Calculated properties

With r2SCAN, we obtain for cubic MoAl in No. 227 a Poisson's ratio (Hill average) of 0.351, a longitudinal speed of sound in a polycrystal of 6.440 km/s, a transverse speed of sound in a polycrystal of 3.088 km/s and an elastic Debye temperature of 420.2 K.
Calculations on B3 AlP ((111)-plane biaxial strain: -2.4%) with GFN1-xTB (tight binding) yield an energy relative to the unstrained cell of 12.44 meV/atom and a mean in-plane stress, positive in tension of -4.055 GPa.
With RPA@r²SCAN, we obtain for tetragonal PdIn$_2$ in No. 123 a formation energy of -0.42 eV/atom.
With PBEsol, we obtain for Pb4HgS3Se2 in I4mm a density of states within about 0.2 eV of the Fermi level of 0.093 states/eV per atom.
With PBEsol, we obtain for tetragonal ordered Ta$_{0.5}$Nb$_{0.5}$Rh$_2$Al$_3$ in No. 139 a lowest optical phonon at the zone centre (negative if imaginary) of 108.1 cm⁻¹.
Calculations on Hf3Ti3MoW2Cu3 in Imm2 with PET-MAD-S 1.6 (machine-learned potential) yield a formation energy of -0.01 eV/atom.
Calculations on rhombohedral ZnGeN$_2$ in No. 160 with PBEsol (remark: without LO-TO splitting) yield a highest zone-center phonon of 767 cm-1. Experiment gives ZnGeN2 (Pna21) a highest zone-centre phonon of 785.9 cm⁻¹ (single crystal, polarized micro-Raman).
With r2SCAN, we obtain for orthorhombic KGeO$_2$H in No. 63 (remark: doubtful) a hole mass (harmonic mean over directions) of 2.206 m_e.
Calculations on hexagonal BaZnCu in No. 187 with r²SCAN+D3(BJ)-ATM yield a volume of 25.8 Å³/atom.
Calculations on orthorhombic Nb$_3$V$_2$Cr in No. 65 (under biaxial strain of +3.6% in the (001) plane, other dimensions fixed) with r2SCAN yield a density of states within about 0.2 eV of the Fermi level of 1.467 states/eV per atom, an energy relative to the unstrained cell of 46.37 meV/atom and a mean in-plane stress, positive in tension of 12.48 GPa.
Calculations on tetragonal Mg$_3$Se$_2$Te in No. 119 with PET-OMat-S+D3(BJ) (machine-learned potential) yield an elastic constant C44 of 17.90 GPa, a Poisson's ratio (Hill average) of 0.368, a longitudinal speed of sound in a polycrystal of 4.189 km/s, a transverse speed of sound in a polycrystal of 1.915 km/s and an elastic Debye temperature of 211.4 K.
Calculations on tetragonal NbZnPt$_2$ in No. 123 with MS-B86bl yield a volume of 15.3 Å³/atom.
With PBEsol, we obtain for trigonal GaSb$_3$As$_4$ in No. 164 a density of states within about 0.2 eV of the Fermi level of 0.415 states/eV per atom.
Calculations on orthorhombic BaSrCdP$_2$ in No. 36 with PBEsol (remark: doubtful) yield a mean electronic relative permittivity of 9.900 and a long-wavelength refractive index (mean over directions) of 3.147.
Calculations on YTiB4 in No. 191 (at the lattice parameters of YZrB4) with HSE06 yield a calculated band gap of 0.00 eV.
Calculations on trigonal NiCu$_3$Al$_2$ in No. 164 with r2SCAN yield a lowest optical phonon at the zone centre (negative if imaginary) of 73.68 cm⁻¹.